We ran GFN1-xTB (tight binding) on Ge2Si3 (C2/m, No. 12) ((001) biaxial strain, ε_∥ = +2.4%, ε_⊥ = 0) and found that its calculated band gap is 0.39 eV.
We ran DFT (PBEsol) on a 2D sheet of Zr3S2Se4 and found that its calculated band gap is 0.57 eV.
We ran DFT (LDA) on Fe (Fm-3m) (+1.6% biaxial strain in the (001) plane) (remark: doubtful) and found that its calculated band gap is 0.00 eV. In the lab, unstrained Fe (Im-3m) shows a band gap of 0 eV (a metal, no gap).
When L10 FePt (P4/mmm) (+1.6% biaxial strain in the (001) plane, other dimensions held) is calculated with DFT (PBE), the calculated band gap is 0.00 eV.